Hg3Cd2S5 [R3m]
functional: vdW-DF-C09
calculated Eg (direct): 0.247 eV

ordered Sn0.2Ge0.8Te [Cm, #8], [100] axis strained by +2%, remaining dimensions unchanged
functional: PBE0@PBE
calculated Eg (direct): 1.081 eV

IrLiNbTl [F-43m, #216]
functional: HSE12
calculated Eg (direct): 1.766 eV
directional harmonic mean hole mass ⟨1/mh*⟩⁻¹: 0.314 mₑ

BaO3Sn [P2_1/m, #11]
functional: hybrid DFT (HSE06)
calculated Eg (direct): 4.269 eV
measured: BaO3Sn (cubic perovskite, Pm-3m): smallest direct gap 3.57 eV (single crystal, 300 K, STEM-EELS)